Computed values

As₂Se₃ (arsenic selenide) (space group P3̄m1), external pressure of 1 GPa
functional: PBEsol+D3
computed band gap: 0.18 eV
lab value: As2Se3 (P21/c): band gap 1.99 eV (an indirect gap, at 10 K, by electroabsorption, on a single crystal)

LaNi2P2 (space group I4/mmm), at 5 GPa
functional: PET-OMat-S (machine-learned potential)
volume: 14.9 Å³ per atom
lab value: LaNi2P2 (I4/mmm) at ambient pressure: volume 15.47 Å³/atom (diffraction)